Computed values

Calculations on BeGeF4 in Pmn21, #31 with DFT-PBEsol yield a largest e33 over all crystal orientations of 0.59 C m⁻², a maximum longitudinal piezoelectric coefficient d33 of 20.1 pC/N, a maximum piezoelectric voltage constant g33 of 349.5 mV m/N, a largest shear piezoelectric strain constant of 37.4 pC/N, a dh of 19.8 pC/N and a maximum electromechanical coupling coefficient k_t² of 14.3 %.

Calculations on Li3Ge in R-3m, #166 with DFT-r2SCAN yield a heat of formation of -0.38 eV per atom.

Calculations on Li2MoF6 in P21/c with r2SCAN+U yield an atomic volume of 11.1 Å³ per atom. When Li2MoF6 (P42/mnm) is measured, the volume is 11.21 Å³/atom (diffraction).

Calculations on ZrBCl in P-3m1, #164 with optB86b-vdW yield a magnetization M of 0.00 μB/atom.

With DFT-r2SCAN, we obtain for β-ZrF4 an electronic part of the relative permittivity (εel) of 2.71, a lowest optical phonon frequency of 86 1/cm, a maximum zone-center phonon frequency with LO-TO splitting of 690 1/cm, a maximum refractive index n over all polarization directions of 1.67 and a largest principal value of Z*(Zr) of 6.04 e.

Calculations on Nb2Lu4O11 in R32, #155 with DFT-r2SCAN yield an electronic part of the relative permittivity (εel) of 3.91, a frequency of the lowest Γ-point optical mode of 82 1/cm and a maximum zone-center phonon frequency with LO-TO splitting of 964 1/cm.

Calculations on RhCa2H6 in Fm-3m, #225 with DFT-PBEsol yield a phonon-limited electrical resistivity at 300 K in the lowest-resistivity direction of 15.60 uOhm cm, a resistivity anisotropy ρ_max/ρ_min of 1.00, a Ziman resistivity ρe-ph at T = 77 K of 1.31 uOhm cm, a temperature coefficient of the phonon-limited resistivity at 300 K of 0.56 % per K, an electron momentum relaxation time at 300 K (Drude model) of 35.8 fs and a plasma frequency (PBEsol) of 2.96 eV.

With r2SCAN, from the optical spectrum, we obtain for Mg3Ga in I4/mmm a conduction-electron plasma energy of 6.68 eV.